Simulation summary

Q: What does r²SCAN give for Y2CoNi4Ge3 (#115)?
A: The atomic volume is 15.5 A^3/atom.

Task: estimate the SevenNet-l3i5+D3(BJ) (machine-learned potential) result for C7H3F2Sb (#11).
Answer: atomic volume 12.3 A^3/atom

Experiment gives unstrained Ag3AsS4 (Pmn21) a volume of 22.33 Å³/atom (diffraction).
Task: estimate the PET-OMat-S (machine-learned potential) result for Ag3AsS4 (#31) (+1% isotropic strain within the (100) plane).
Answer: atomic volume 23.4 A^3/atom

Q: What does r²SCAN give for NbCoNi2Al4 (P4/mmm)?
A: The atomic volume is 13.1 A^3/atom.

Experimentally, ZnCN2 (I-42d) has a volume of 13.16 Å³/atom (293 K, diffraction).
Q: What does GGA-PBEsol give for ZnCN2 (#194)?
A: The atomic volume is 10.5 A^3/atom.

Task: estimate the GGA-PBEsol result for Ti2Ta2Ru2Co3Ni3 (#160).
Answer: atomic volume 12.8 A^3/atom

Q: What does PET-OMat-S (machine-learned potential) give for Y4Li2InGa (R-3m)?
A: The atomic volume is 24.7 A^3/atom.

Q: What does SG4 give for MoCr2C (#63)?
A: The atomic volume is 10.3 A^3/atom.

Task: estimate the HISS result for MnCo2Tl3 (P4/mmm) (remark: doubtful).
Answer: atomic volume 20.7 A^3/atom

Task: estimate the MS-B86bl result for CrMn2Ni (#225) (remark: doubtful).
Answer: atomic volume 12.8 A^3/atom

Task: estimate the GGA-PBEsol result for In4Al3As4P3 (#160) (at a pressure of 3 GPa).
Answer: atomic volume 23.7 A^3/atom

Task: estimate the PET-OMAD-S (machine-learned potential) result for ScPd2Ga4 (#166) (under uniaxial strain of +2% in the [11-20] direction).
Answer: atomic volume 16.5 A^3/atom